Computed values

When unstrained Cd0.75Zn0.25O (alloy, Fm-3m) is measured, the optical gap is 2.8 eV. ordered Cd0.75Zn0.25O (space group P-43m, #215) (+1% biaxial strain in the (110) plane, other dimensions held) was studied in r²SCAN+D3(BJ)-ATM, where its calculated lowest direct bandgap equals 0.192 eV. Within DFT-HSE06, CaAuF5 (space group P-1) is found to have a calculated lowest direct bandgap of 4.619 eV.